Computed values

Task: estimate the LAK result for MnFeGe (No. 194).
Answer: theoretical band-gap energy 0.00 eV

Task: estimate the LDA result for Pb₂HfTiO₆ (No. 225) ((001) biaxial strain, ε∥ = +2%, ε⊥ = 0).
Answer: theoretical band-gap energy 2.31 eV

Task: estimate the mBJ result for Cd₅S₃SeTe (No. 44) (under 4 GPa pressure).
Answer: theoretical band-gap energy 1.77 eV

Task: estimate the PBEsol result for CdZnS₂ (No. 156).
Answer: theoretical band-gap energy 1.16 eV

Task: estimate the HSEsol result for MnMoN₂ (No. 187) (+1% (11-20) biaxial strain).
Answer: theoretical band-gap energy 0.00 eV

Q: What does HSE06@PBE give for NaInI2O6 (Pc) (+1.5% biaxial strain in the (001) plane)?
A: The theoretical band-gap energy is 1.69 eV.

Q: What does HSE06@PBE give for Zr₃Se₂S₄ (No. 2) (+0.5% (001) biaxial strain)?
A: The theoretical band-gap energy is 1.63 eV.

As measured, unstrained Sn (α (gray tin), Fd-3m) has a band gap of 0.0 eV (zero-gap).
Q: What does LDA give for alpha-Sn (No. 227) (-0.75% (001) biaxial strain)?
A: The theoretical band-gap energy is 0.00 eV.

Task: estimate the r2SCAN+rVV10 result for W3MoSe8 (P-6m2) (+1% uniaxial strain along [11-20]).
Answer: theoretical band-gap energy 1.00 eV

Q: What does HSE06@PBE give for HfZrO4 (P21/m)?
A: The theoretical band-gap energy is 6.27 eV.

Q: What does r2SCAN0 give for CaZn3O4 (R3m)?
A: The theoretical band-gap energy is 3.64 eV.

Q: What does optB88-vdW give for Mo3WS5Se3 (P3m1)?
A: The theoretical band-gap energy is 0.31 eV.

Task: estimate the revPBE result for Ti₈Mo₄CN₃ (No. 164) (under 16 GPa pressure).
Answer: theoretical band-gap energy 0.00 eV

Task: estimate the PBE+D3(BJ) result for PbSiBr6 (C2) (on the lattice of PbSiCl6).
Answer: theoretical band-gap energy 1.55 eV

Q: What does LAK give for Zr2PO (R-3m) (at 7.5 GPa)?
A: The theoretical band-gap energy is 0.00 eV.

Task: estimate the LDA result for Cd2ZnS2Se (P3m1) (+2.25% biaxial strain in the (0001) plane).
Answer: theoretical band-gap energy 0.54 eV

When unstrained Sc2O3 (cubic, Ia-3) is measured, the band gap is 6.0 eV.
Task: estimate the HSE03 result for Sc₂O₃ (No. 167) (-2% uniaxial strain parallel to [1-100]).
Answer: theoretical band-gap energy 5.79 eV

When unstrained Rb2SnCl6 (Fm-3m) is measured, the optical gap is 4.42 eV (powder, diffuse reflectance).
Q: What does HSE06 give for vacancy-ordered double perovskite Rb₂SnCl₆ (No. 225) (-3% uniaxial strain parallel to [110])?
A: The theoretical band-gap energy is 3.73 eV.

Q: What does rVV10 give for In₂Ge₂O₅ (No. 164) (cell parameters taken from Sc₂Ge₂O₅)?
A: The theoretical band-gap energy is 0.54 eV.

Task: estimate the HSE06@PBE result for LiBaGaF₆ (No. 149).
Answer: theoretical band-gap energy 8.33 eV

Task: estimate the HSE06@PBE result for YGaN₂ (No. 141).
Answer: theoretical band-gap energy 2.81 eV

Q: What does GW (G₀W₀@PBE) give for SnGeSeTe (No. 6) (+1.6% uniaxial strain parallel to [010])?
A: The theoretical band-gap energy is 0.51 eV.

Q: What does rSCAN give for an isolated sheet of WPCl (biaxially strained in plane by +2%)?
A: The theoretical band-gap energy is 0.78 eV.

Experimentally, unstrained CsPbBr1.5Cl1.5 (alloy, Pnma) has a band gap of 2.72 eV.
Q: What does HSE06@PBE give for Cs2Pb2Br3Cl3 (R-3m) (+1% biaxial strain in the (0001) plane)?
A: The theoretical band-gap energy is 2.22 eV.

As measured, YTe (Fm-3m) has a band gap of 0 eV (a metal, no gap).
Task: estimate the revPBE result for YTe (No. 194).
Answer: theoretical band-gap energy 0.00 eV

Q: What does HSEsol give for an isolated sheet of HfSnS₂Se₂ (+1.5% uniaxial strain along the shortest lattice vector)?
A: The theoretical band-gap energy is 0.33 eV.

Task: estimate the PBE+D3(BJ) result for ZrSnS₄ (No. 10) (+2% uniaxial strain parallel to [001]).
Answer: theoretical band-gap energy 0.00 eV

Task: estimate the revPBE result for LiInPCl (No. 187).
Answer: theoretical band-gap energy 0.00 eV

Q: What does LDA give for TiSnNbS₆ (No. 156) (+2% uniaxial strain parallel to [11-20])?
A: The theoretical band-gap energy is 0.00 eV.

Task: estimate the PBEsol result for Cd₄SeTe₃ (No. 8) (Cm site ordering, fraction of unlike pairs = 46%).
Answer: theoretical band-gap energy 0.53 eV

Task: estimate the PBE result for Ca₃PbF₈ (No. 123).
Answer: theoretical band-gap energy 4.71 eV

Q: What does GW (G₀W₀@PBE) give for BeLa2Sb2Te (P-6m2)?
A: The theoretical band-gap energy is 1.21 eV.